## Co3NiSi8 (space group Cmmm)
DFT-PBE results
density: 4.939 g/cm³
mean distance to the nearest neighbour: 2.313 Å
lattice constant a: 7.585 Å
lattice constant b: 10.75 Å
lattice constant c: 3.796 Å
mean distance from the Ni site to its 8 nearest neighbours: 2.348 Å

## ordered MoS0.5SeTe0.5 (space group P3m1), -2.25% uniaxial strain along [0001]
PBE+D3(BJ) results
volume: 20 Å³/atom

## Ge2NCl, freestanding sheet, -1% biaxial strain in its plane
DFT (LDA) results
ionization potential: 5.0 eV

## Hf3Sr2BaO9 (space group P4/mmm)
SevenNet-0 (machine-learned potential) results
shear modulus (Hill average): 96.26 GPa
Young's modulus (Hill average): 241.9 GPa
elastic constant C11: 326.7 GPa
elastic constant C12: 86.75 GPa
elastic constant C13: 84.90 GPa
elastic constant C33: 324.1 GPa

## ZrSSe, freestanding sheet, +2% biaxial strain in its plane
GFN1-xTB (tight binding) results
hole mass (harmonic mean over directions): 0.533 m_e
energy relative to the unstrained cell: 6.651 meV/atom
mean in-plane stress, positive in tension: 1.207 N/m

## SnPbSe2 (space group R-3m)
DFT-PBE results
lattice constant a: 4.342 Å
lattice constant c: 21.29 Å
density: 6.936 g/cm³
mean distance to the nearest neighbour: 3.055 Å

## Pt2GeNi (space group Pmn21)
DFT-PBE results
density of states within about 0.2 eV of the Fermi level: 0.746 states/eV per atom

## BAlAsSb (space group R3m)
DFT-PBE results
electron effective mass: 0.34 m_e

## Pd3CoGe2Si2 (space group Pm), at 6 GPa
PET-OMat-S (machine-learned potential) results
volume: 14 Å³/atom

## ordered Cd0.25Zn0.75S (space group Pm), -1.6% biaxial strain in the (100) plane
PBE0 results
calculated smallest direct gap: 3.438 eV
expt.: Cd0.25Zn0.75S (alloy, P63mc): band gap 3.2 eV (film, optical absorption)

## half-Heusler FeVSb, on the lattice of NbFeSb
DFT-PBEsol results
largest spin moment on one atom: 0.000 μB
Poisson's ratio (Hill average): 0.318
longitudinal speed of sound in a polycrystal: 4.997 km/s
transverse speed of sound in a polycrystal: 2.580 km/s
elastic Debye temperature: 334.4 K

## TiAl (space group P4/nmm)
DFT-PBEsol results
volume: 16 Å³/atom

## CoRu7 (space group Pmmm), +0.8% biaxial strain in the (001) plane
SevenNet-l3i5 (machine-learned potential) results
volume: 14 Å³/atom

## V3CaBa2O9 (space group C2/m)
PBE+U results
magnetic moment: 0.2 μB/atom

## Al5In2As5Sb2 (space group R3m)
PET-OMat-S (machine-learned potential) results
formation energy: -0.3 eV/atom

## ordered Ga0.75Al0.25As (space group Cm), +4.5% uniaxial strain along [001]
DFT-PBEsol results
electron effective mass: 0.04 m_e

## TiZrNbO6 (space group P3m1)
MACE-MPA-0 (machine-learned potential) results
formation energy: -2.9 eV/atom

## Sn4Cu3Au4Pd (space group C2/m)
DFT-PBE results
shortest distance from Cu to its first shell of neighbours: 2.679 Å
longest distance from Cu to its first shell of neighbours: 2.964 Å

## CsLaNb2O7 (space group P4/mmm)
PW91 results
remark: doubtful: it includes the strain energy of another functional's geometry
formation energy: -2.9 eV/atom

## ordered AlSe0.25S0.75 (space group P3m1)
PET-OMat-S+D3(BJ) (machine-learned potential) results
volume: 22 Å³/atom

## TaAlBa2O6 (space group P4/mmm), -1% biaxial strain in the (100) plane
DFT-PBEsol results
lattice constant c: 7.917 Å
density: 7.623 g/cm³
mean distance to the nearest neighbour: 2.119 Å
shortest distance from Ta to its first shell of neighbours: 1.964 Å
longest distance from Ta to its first shell of neighbours: 2.011 Å
strain normal to the (100) plane: 0.647 %

## DyRuSi (space group Pnma), on the lattice of DyCoSi
DFT-r2SCAN results
magnetic moment: 1.7 μB/atom

## W2HfN3 (space group P-3m1)
DFT-r2SCAN results
density of states within about 0.2 eV of the Fermi level: 0.381 states/eV per atom

## SnO2 (space group P6222)
PBEsol+D3 results
remark: doubtful: it includes the strain energy of another functional's geometry
energy relative to the Fddd structure: 4.96 meV/atom